formula, symmetry, case, method, calculated lowest direct bandgap [eV], observed
rutile TiO2, -, "+2.4% biaxial strain in the (001) plane, other dimensions held", GGA-PBE, 1.890, "unstrained TiO2 (rutile, P42/mnm): smallest direct gap 3.2 eV"
HfZrO4, I4_1/a, -, HSEsol, 5.966, -
monoclinic Ga2O3, -, -, HSE06@PBE, 4.023, "smallest direct gap 4.9 eV (β, ARPES)"
AlSb, -, -, GW (G0W0 from PBE), 2.162, smallest direct gap 2.3 eV (300 K)
Sb2SeTe2, -, sheet, PBE0@PBE, 1.691, -
RbScHf2O6, Amm2, at 7.5 GPa, r²SCANh, 5.217, -
ZrSSe, P-3m1, on the lattice of SnSSe, HSE06@PBE, 2.177, -
AgBF4, Cmcm, on the lattice of NaBF4, r²SCAN, 3.745, -
Ga3InP4, Cm, -, r²SCAN+D3(BJ), 1.317, -
BiScO3, R3m, on the lattice of BiRuO3, HSE, 4.282, -
Mo2Se3Te, P3m1, -, PBE+D3(BJ), 1.117, "Mo2Se3Te (alloy, P63/mmc): optical gap 1.42 eV (1 layer, photoluminescence peak)"
GaAs, -, -, GW (G0W0 from PBE), 0.998, band gap 1.43 eV (bulk)